First-principles data

| formula | space group | case | theory | remark | result | experiment |
|---|---|---|---|---|---|---|
| Ta (elemental tantalum) | #229 | - | spline MEAM (force field) | - | V/N 18.4 Å^3/atom | volume 18.01 Å³/atom (diffraction) |
| ScInAlGaN₄ | #74 | ε_biax = -1.6% in the (010) plane | PET-OMat-S (machine-learned potential) | - | V/N 10.4 Å^3/atom | - |
| CaNi2V2O8 | R-3 | - | DFT (r2SCAN) | - | largest atomic spin magnetic moment 1.640 μB | - |
| Na₂ZnSe₂ | #72 | - | DFT (LDA) | doubtful: it includes the strain energy of another functional's geometry | ΔH_f -0.91 eV atom⁻¹ | - |
| Zr₂InC MAX phase | #194 | ε_biax = -1.5% in the (0001) plane | DFT (r2SCAN) | - | lattice strain perpendicular to the (0001) planes 0.797 % | - |
| ScIn₃O₆ | #8 | - | DFT-PBEsol | - | ΔH_f -2.01 eV atom⁻¹ | - |
| cinnabar mercury(II) telluride | - | under biaxial strain of +2.25% in the (0001) plane, other dimensions fixed | PET-MAD-S 1.6 (machine-learned potential) | - | strain energy E_s 2.593 meV per atom; average in-plane stress (tensile positive) 0.505 GPa | - |
| TiNbO4 | Cmmm | - | DFT-PBE | - | V/N 11.4 Å^3/atom | - |
| LuCuSSe | I41md | - | PET-MAD-S 1.6 (machine-learned potential) | without LO-TO splitting | ω_max(Γ) 328 cm-1 | - |
| GeBiInTe₄ | - | two-dimensional structure | HSE06@PBE | - | theoretical lowest direct bandgap 1.083 eV | - |
| SnS₂ (stannic sulfide) | - | two-dimensional structure | DFT-PBE | - | EA 5.62 eV | - |
| BaSrHfSnO6 | Pmmm | -0.8% uniaxial strain along [010] | PET-OMAD-S (machine-learned potential) | - | strain energy E_s 0.664 meV per atom; stress along the uniaxial loading direction (positive for tension) -1.909 GPa | - |
| Zn3SiO5 | R3m | - | LAK | doubtful: it includes the strain energy of another functional's geometry | ΔH_f -2.03 eV atom⁻¹ | - |
| rutile (titanium(IV) oxide) | - | - | DFT-PBEsol | doubtful | low-frequency dielectric constant 442.2 | static permittivity 114 (rutile, pigment) |
| PbHfS₃ | #62 | - | HSE06@PBE | - | theoretical band gap 2.41 eV | - |
| beta-tin-type indium monoantimonide | - | ε_biax = +0.8% in the (001) plane | DFT-PBEsol | - | unit-cell parameter a 5.856 Å; unit cell dimension c 3.155 Å; mass per unit volume 7.263 g/cm^3; average nearest-neighbour interatomic distance 3.032 Å; shortest In nearest-neighbour distance 3.032 Å; maximum first-shell bond length around indium 3.155 Å | unstrained InSb (F-43m): density 5.775 g/cm³ (298 K) |
| RbK2CrF6 | Fm-3m | - | PBE+U | - | largest atomic spin magnetic moment 2.910 μB | - |
| TaSi₃C₄ | #156 | - | DFT-PBE | doubtful: it includes the strain energy of another functional's geometry | ΔH_f -0.12 eV atom⁻¹ | - |
| AuCrO₂ | #12 | - | revTPSS | - | total magnetic moment per atom 0.00 μB/atom | - |
| ScAl3N4 | Cm | - | PET-OMat-S+D3(BJ) (machine-learned potential) | - | V/N 11.3 Å^3/atom | - |
| LuScO2Br2 | P4mm | -1.2% biaxial strain in the (001) plane | PBE+D3(BJ) | - | unit-cell parameter a 3.625 Å; unit cell dimension c 8.361 Å; mass per unit volume 6.224 g/cm^3; average nearest-neighbour interatomic distance 2.416 Å; shortest Sc nearest-neighbour distance 2.083 Å; maximum first-shell bond length around scandium 2.083 Å | - |
| ZrNb₂MoN₄ | #164 | - | DFT-PBEsol | - | DOS near E_F (about ±0.2 eV) 0.380 states/eV per atom; shear modulus (VRH average) 193.5 GPa; Hill-averaged Young's modulus 481.8 GPa; c11 497.6 GPa; c12 204.2 GPa; c13 185.7 GPa | - |
| LiIrF₆ | #148 | - | DFT-PBEsol | - | mass per unit volume 5.147 g/cm^3; average nearest-neighbour interatomic distance 1.913 Å; unit cell dimension c 13.56 Å; mean bond length between the Ir site and its 6 nearest neighbours 1.899 Å | a = 5.061, c = 13.626 Å (299 K, synchrotron powder XRD) |
| alpha-germanium(II) telluride | #160 | ε_biax = -0.8% in the (0001) plane | HSE06@PBE | - | theoretical band gap 0.55 eV | unstrained GeTe (R3m): optical gap 0.5 eV |
| Si5C3 | P-43m | - | BLYP | - | V/N 13.4 Å^3/atom | - |
| HfVRe | Imma | - | PET-MAD-S 1.6 (machine-learned potential) | without LO-TO splitting | ω_max(Γ) 298 cm-1 | - |
| La₂RuAlO₆ | #225 | - | LAK | - | V/N 12.0 Å^3/atom | - |
| NbTaW₂ | #35 | - | DFT-PBEsol | - | DOS near E_F (about ±0.2 eV) 0.649 states/eV per atom; mean Fermi velocity ⟨v_F⟩ 5.913 10⁵ m/s; free-carrier plasma energy averaged over all directions 7.100 eV; product of resistivity and electron mean free path, averaged over directions 7.449 10⁻¹⁶ Ω m² | - |
| BaPbSn2O6 | Pmm2 | at 4 GPa | DFT (LDA) | - | theoretical lowest direct bandgap 2.271 eV | - |
| 2H-AgGaO2 | P63/mmc | -2.4% biaxial strain in the (0001) plane | DFT-PBE | - | lowest optical-branch frequency at the BZ center (negative for an imaginary mode) 40.26 cm-1 | - |
| Sn₂Te₃S | #166 | keeping the Sn₂Se₃S lattice | LAK | - | DOS near E_F (about ±0.4 eV) 0.402 states/eV per atom | - |
| Al3P2As | Cm | - | GFN1-xTB (tight binding) | without LO-TO splitting | ω_max(Γ) 407 cm-1 | - |